- Ba3SeTe2 in P-3m1: MS0 mean atomic volume 41.7 Å3/atom
- Ba₄AsSe₂I in P2/m, monoclinic: LDA mean atomic volume 35.9 Å3/atom
- Zr₄Ag in I4/mmm, tetragonal: r2SCAN mean atomic volume 21.9 Å3/atom
- ε-Ag3Sn in Pmmn, +2% biaxial strain in the (001) plane: HSE06 mean atomic volume 19.4 Å3/atom [experiment: unstrained Ag3Sn (Pmmn): volume 18.49 Å³/atom (diffraction)]
- AgPS in Pnma, -2.4% biaxial strain in the (001) plane: SG4 mean atomic volume 19.4 Å3/atom
- PtIr₂CuAl₄ in P4mm, tetragonal: r²SCAN+D3(BJ) mean atomic volume 13.3 Å3/atom
- C54 TiSi2 in Fddd, +1.2% uniaxial strain along [100]: r2SCAN mean atomic volume 14.1 Å3/atom [experiment: unstrained TiSi2 (Fddd): volume 14.14 Å³/atom (diffraction)]
- Nb₂GaC in R3m, rhombohedral: SCAN mean atomic volume 14.5 Å3/atom